First-principles data

compound & symmetry & case & theory & remark & result & expt. \\
\hline
CdInPSe & R3m, rhombohedral & - & HISS & - & volume 27 Å^3/atom & - \\
In2B2AsBi3 & C2, monoclinic & - & AM05 & - & average DOS within approximately ±0.2 eV of the Fermi level 0.048 states/eV per atom & - \\
BaNi2P2 & I4/mmm, tetragonal & (001) biaxial strain, ε = +2.4% & HSE06 hybrid DFT & - & computed Eg 0.0 eV & unstrained BaNi2P2 (122 type, I4/mmm): band gap = 0 eV (a metal, no gap) \\
CrRh & P4/mmm, tetragonal & - & r2SCAN+rVV10 & - & volume 12 Å^3/atom & - \\
Zr2AgIn & Pmmm, orthorhombic & - & HSE06 hybrid DFT & - & average DOS within approximately ±0.2 eV of the Fermi level 0.546 states/eV per atom; mean Fermi speed 5.504 10⁵ m/s; G_VRH 42.93 GPa; Hill Young's modulus EH 113.1 GPa; polycrystalline Poisson's ratio ν (Hill average) 0.317; longitudinal sound speed in the polycrystalline material 4.463 km s⁻¹ & - \\
silicon phosphide & R-3m, rhombohedral & - & rev-vdW-DF2 & - & lowest zone-center optical phonon frequency (negative if imaginary) 106.8 cm-1; isotropic average of the lattice thermal conductivity tensor at 300 K 64.35 W/(m K); lattice contribution to the thermal conductivity normal to the c axis at 300 K 93.84 W/(m K); lattice thermal conductivity κL along c at 300 K 5.374 W/(m K); average lattice thermal conductivity of the isotopically pure crystal at 300 K 66.01 W/(m K) & - \\
BaCdBiF & P4/nmm, tetragonal & - & r2SCAN meta-GGA & - & direction-averaged hole mass mh (harmonic mean) 0.281 m0 & - \\
CsMgRhCl6 & P312 & - & r2SCAN+D3(BJ) & without LO-TO splitting & ω_max(Γ) 339 cm-1 & - \\
CuIr2Sn2 & C2/m & - & GGA-PBEsol & - & average DOS within approximately ±0.4 eV of the Fermi level 0.508 states/eV per atom; highest Γ-point phonon frequency of the simulation cell 210.4 cm-1 & - \\
calcium pyrovanadate & P-1, triclinic & - & r2SCAN meta-GGA & without LO-TO splitting & ω_max(Γ) 943 cm-1 & - \\
Sr2AgAl & Fm-3m, cubic & at the lattice parameters of Sr2AgZn & HSE06 hybrid DFT & - & computed Eg 0.0 eV & - \\
Ti2WNi & Immm, orthorhombic & - & GGA-PBEsol & - & volume 14 Å^3/atom & - \\
Hf2Ge & I4/mcm, tetragonal & under uniaxial strain of +1.5% in the [100] direction & GGA-PBEsol & doubtful & average DOS within approximately ±0.2 eV of the Fermi level 0.379 states/eV per atom & - \\
Cs4Cd2SnSi & Amm2 & - & SCAN & - & direction-averaged hole mass mh (harmonic mean) 0.693 m0 & - \\
HfV2C2 & R-3m, rhombohedral & - & r2SCAN meta-GGA & - & volume 12 Å^3/atom & - \\
Ni2In-type barium fluoride & - & - & RPA@r2SCAN & - & energy relative to the fluorite phase 97.28 meV/atom & - \\
NaLiSc2Te4 & I-4 & - & HSE06 hybrid DFT & - & ΔHf -1.2 eV atom⁻¹ & - \\
Ga2GeS & R-3m & on the lattice of Sc2GeS & GGA-PBEsol & - & lowest zone-center optical phonon frequency (negative if imaginary) 57.79 cm-1 & - \\
TiNbMoCu & F-43m & - & GGA-PBEsol & - & volume 15 Å^3/atom & - \\
Ta2FeCoNi4 & Cmmm, orthorhombic & - & r2SCAN+rVV10 & - & average DOS within approximately ±0.4 eV of the Fermi level 0.595 states/eV per atom; spin polarization around the Fermi energy -48.71 %; highest spin magnetic moment among all atomic sites 2.119 μB & - \\
ScRuRhGa & F-43m & - & GGA-PBEsol & without LO-TO splitting & ω_max(Γ) 247 cm-1 & - \\
ordered GaP0.8Sb0.2 & Cm, monoclinic & - & GGA-PBEsol & doubtful & direction-averaged hole mass mh (harmonic mean) 0.174 m0 & - \\
Al2PBi & I-42d & - & PET-OMAD-S (machine-learned potential) & - & C44 39.67 GPa; polycrystalline Poisson's ratio ν (Hill average) 0.285; longitudinal sound speed in the polycrystalline material 4.507 km s⁻¹; polycrystalline transverse sound velocity 2.471 km s⁻¹; θD from the mean sound velocity 279.4 K & - \\
ordered ScTe0.5Se0.5 & P-6m2, hexagonal & - & SG4 & - & lowest zone-center optical phonon frequency (negative if imaginary) 136.2 cm-1 & - \\
LaRuIrB2 & I-4m2 & on the lattice of LaRuCoB2 & GGA-PBEsol & - & ρλ along the c-axis 12.76 10⁻¹⁶ Ω m² & - \\
LaRhSi & P4/nmm, tetragonal & - & PET-OMat-S (machine-learned potential) & - & volume 21 Å^3/atom & - \\
AgGaTe2 & I-42d & - & AM05 & - & computed Eg 0.3 eV & band gap = 1.32 eV (chalcopyrite, direct) \\
ordered Mg0.2Zn0.8Se & R-3m, rhombohedral & - & SevenNet-0 (machine-learned potential) & - & volume 20 Å^3/atom & - \\
mercuric bromide & P3m1, trigonal & - & HSE06 hybrid DFT & doubtful: it includes the strain energy of another functional's geometry & ΔHf -0.6 eV atom⁻¹ & HgBr2 (orthorhombic, Cmc21): formation enthalpy = -170.7 kJ/mol (298.15 K) \\
Cd4MgZnSe5Te & Cm, monoclinic & (001) in-plane biaxial strain of -3%, no out-of-plane cell relaxation & HSE06 hybrid DFT & - & computed Eg 1.8 eV & - \\
w-BN & P63mc & - & optB88-vdW & without LO-TO splitting & ω_max(Γ) 1122 cm-1 & BN (hexagonal, P63/mmc): highest zone-centre phonon = 1370 cm⁻¹ (Lorentz oscillator parameters from literature infrared data) \\
CaAgO2 & P4/mmm & - & MACE-MPA-0 (machine-learned potential) & without LO-TO splitting & ω_max(Γ) 574 cm-1 & - \\